Calculated properties

compound, symmetry, system, functional, remark, result, expt.
MnFe4Ga, "P-1, no. 2", (12-2) slab, DFT (r2SCAN), -, surface energy γ 2.04 J m-2, -
Bi4As2Se3, "P-3m1, no. 164", chlorine-on-selenium substitution, a hydrogen-like model (on r²SCAN+rVV10's band mass), a hydrogen-like estimate, "trap depth of the deepest defect level, relative to the nearest band edge 0.00 eV; Cl donor ionization energy 0.00 eV", -
LaNi2As2, P4/nmm, "(101) surface, no spin", DFT (r2SCAN), -, surface energy γ 1.11 J m-2, -
Sr5GdYAl(BNO2)(BO3)5, P1, -, DFT (r2SCAN), the magnetic order is undecided, largest local moment 6.89 μ_B; volume magnetization μ0M 0.21 T; magnetic energy difference ΔE = E_other − EFM (lowest-energy other order) 0.0 meV per magnetic atom, -
Pt6Sn5, C2/c, -, DFT (r2SCAN), -, shear modulus G 46 GPa; E 126 GPa, -
CsZr18Se4S12, "Cmm2, no. 35", helium in an interstitial position, DFT (r2SCAN), -, partial atomic volume of a single added He atom 1.0 Å3, -
RhBi, P4/nmm, (001) surface, RPBE, -, RPBE adsorption energy of CO -0.01 eV, -
Mn5NiPd20I2, "P4mm, no. 99", -, DFT (r2SCAN), -, volume 16.4 Å3/atom, -
MgCuAl2GeAs3S2, C222, -, DFT (r2SCAN), -, volume 21.6 Å3/atom, -
PbUO4 (lead uranate), "Pbcm, no. 57", -, DFT (r2SCAN), -, ε_elec from r2SCAN 5.51, -
Ca2NiCl2, "P-3m1, no. 164", -, r²SCAN+rVV10, -, magnetic moment 0.00 μB/atom, -
CdZnIn4Se4S4, "F-43m, no. 216", (100) slab, r²SCAN+rVV10, may be polar, surface energy γ 0.70 J m-2, -
Sc3V13C14, R32, -, DFT (r2SCAN), -, shear modulus G 173 GPa; E 416 GPa, -
Pb15GdPS15, "I4mm, no. 107", -, HSEsol, -, theoretical density 7.64 g cm⁻³; ΔE vs. competing phases 14 meV atom⁻¹, -
Sr5Sn2P6, "Pbam, no. 55", -, DFT (r2SCAN), -, volume 27.1 Å3/atom, -
ZrCu2Ge2, I4/mmm, -, DFT (r2SCAN), -, shear modulus G 40 GPa; E 109 GPa, -
NbFe10Co18Ni4Cu2Ga13, "Pm, no. 6", (001) slab, DFT (r2SCAN), "on the NbNi2Cu2Ga3 side of (001), with the saddle 0.42 eV below the gas", ΔE‡_diss from NH3(g) (r²SCAN) 0.00 eV, -
VSb2I2, "P-3m1, no. 164", "ion: I, by: interstitial, directions: 1", "r²SCAN+rVV10 (on a learned potential's structures, which DFT didn't relax again where its forces were small, with any size correction from that potential's own relaxations)", -, interstitial I migration barrier along the lowest-energy path 0.47 eV, -
CrSb2O6, P-3, -, r²SCAN+U, -, weighted surface energy of the Wulff shape 0.84 J m-2; area fraction of the dominant facet family in the Wulff shape 46 %; elongation ratio of the Wulff shape 1, -
Hf2Ti3Sn4N3, "R3m, no. 160", -, DFT (r2SCAN), -, theoretical density 8.68 g cm⁻³; ΔE vs. competing phases 114 meV atom⁻¹; cohesive energy (E_coh) 5.51 eV/atom; DOS at EF 0.49 per eV per atom, -
Pd6Cu3Al, P21/m, -, DFT (r2SCAN), -, compression modulus 173 GPa, -
SbB4As3O16, "P-4, no. 81", -, an optimally tuned hybrid (PBE-based), -, tuned short-range exact-exchange mixing parameter 30.2 %; Wannier spread Ω of the orbital used for tuning 1.52 Å², -
SrLa7Al8O24, "Pm-3m, no. 221", -, DFT (r2SCAN), -, magnetic moment 0.00 μB/atom, -
Mn3Ti2N5, "I4/mmm, no. 139", -, DFT (r2SCAN), -, magnetic moment 0.00 μB/atom, -
Ca2Al6O11, "P4_2/mnm, no. 136", (110) slab, DFT (r2SCAN), -, surface energy γ 2.01 J m-2, -
Ga2S3 (gallium sesquisulfide), "Imm2, no. 44", -, DD-r²SCANH with spin-orbit coupling, -, computed band-gap energy 3.83 eV, Ga2S3 (Cc): band gap = 2.8 eV
Ta3VC4, "Pm-3m, no. 221", -, DFT-PBEsol, -, magnetic moment 0.00 μB/atom, -
Bi4Ti3O12, I-43d, -, hybrid DFT (HSE06), -, computed band-gap energy 5.06 eV, Bi4Ti3O12 (phase not stated): band gap = 3.1 eV
scheelite lutetium orthovanadate, -, -, DFT-PBEsol, -, compression modulus 162 GPa, "LuVO4 (I41/amd): bulk modulus = 147 GPa (powder, high-pressure X-ray diffraction in methanol-ethanol)"
Ga2BiSb, "I-42d, no. 122", -, r²SCAN+rVV10, 55% if the elements aren't told apart, area fraction of the dominant facet family in the Wulff shape 41 %, -
La2Pd3Hg5, "Ibam, no. 72", (231) slab, DFT (r2SCAN), -, workfunction 3.66 eV, -
Ca2RuO4, Pbca, -, DFT (r2SCAN), -, theoretical density 4.56 g cm⁻³; ΔE vs. competing phases 21 meV atom⁻¹; cohesive energy (E_coh) 5.50 eV/atom, -